[DFT (PBE)] LuIn2GaO6 in R3 (remark: doubtful): direction-averaged hole mass mh (harmonic mean) = 1.929 m0
[PET-OMAD-S (machine-learned potential)] Cd4Hg2SSe5 in P3m1: ΔHf = -0.4 eV per atom
[DFT-LDA] Sc3InAl2N6 in Cm, biaxially strained by -1.5% in the (001) plane: electron band mass = 0.47 m0
[DFT (PBE)] Ga5AlSb6 in P3m1 (remark: doubtful: the gap is so narrow that the bands may be crossed or inverted): calculated band-gap energy = 0.1 eV
[r²SCAN+SOC] ordered Zr0.25Ti0.75Si in Pm (remark: doubtful: it includes the strain energy of another functional's geometry): ΔHf = -0.8 eV per atom
[rev-vdW-DF2] ZrMoN2 in P-3m1: ΔHf = -1.0 eV per atom
[DFT (PBE)] MnCo4Ni11Al4 in P4/mmm: ΔHf = -0.3 eV per atom
[DFT-LDA] PbZnSSe in P3m1: ΔHf = -0.5 eV per atom
[GLLB-SC] Ga3AlP3As in Cm: direction-averaged hole mass mh (harmonic mean) = 0.241 m0
[MACE-MPA-0 (machine-learned potential)] ordered Ta5Ge1.5Si1.5 in Fmm2, uniaxial strain ∥ [100]: +0.8%: ΔE vs. the undeformed cell = 1.003 meV per atom, applied uniaxial stress (σ > 0 for tension) = 2.480 GPa
[PET-OMat-S (machine-learned potential)] SrSn2Si2 in P-3m1: bulk modulus K = 42 GPa
[DFT (PBE)] KNaNiF4 in Fmm2, biaxially strained by +2% in the (110) plane: largest local magnetic moment (spin contribution) = 1.587 μB, ΔE vs. the undeformed cell = 2.089 meV per atom, average in-plane stress (tensile positive) = 1.395 GPa
[DFT-LDA] TiWN2 in P-6m2: density of electronic states g(E) within roughly 0.2 eV on either side of the Fermi level = 0.236 states/eV per atom, ⟨vF⟩ = 2.355 10⁵ m/s
[PBE+D3(BJ)] Zn3SeTe2 in P3m1: mean atomic volume = 26 Å^3/atom
[LDA+U] Si2CO2 in I-4m2: calculated Eg^dir = 2.567 eV
[r2SCAN meta-GGA] chalcopyrite silver indium selenide in I-42d: calculated Eg^dir = 0.372 eV; vs lab value: band gap = 1.24 eV (chalcopyrite, 300 K)
[DFT (PBEsol)] cobalt aluminide in P-3m1, with the lattice vectors of CoFe: density of electronic states g(E) within roughly 0.4 eV on either side of the Fermi level = 0.794 states/eV per atom, largest local magnetic moment (spin contribution) = 0.971 μB
[DFT (PBE)] LuScTaNbO8 in P2, +1.5% biaxial strain in the (010) plane: mean atomic volume = 12 Å^3/atom
[DFT (PBE)] rock-salt cesium chloride, pressure: 3 GPa: mean atomic volume = 38 Å^3/atom; vs lab value: CsCl (Fm-3m) at ambient pressure: volume = 43.24 Å³/atom (diffraction)
[DFT (PBE)] Tm5Co2As in Amm2: a-axis length = 6.295 angstrom, cell length b = 13.97 angstrom, lattice parameter c = 8.040 angstrom
[DFT (PBE)] PtNi3Si8 in P4/mmm: density of electronic states g(E) within roughly 0.4 eV on either side of the Fermi level = 0.299 states/eV per atom
[TPSS] Y3ScO6 in P3m1 (remark: doubtful: it includes the strain energy of another functional's geometry): ΔHf = -3.6 eV per atom
[PBE0] Zn4HgS5 in I-4m2: calculated Eg^dir = 2.916 eV
[SevenNet-0 (machine-learned potential)] scheelite-type cerium(IV) germanate: ΔHf = -2.6 eV per atom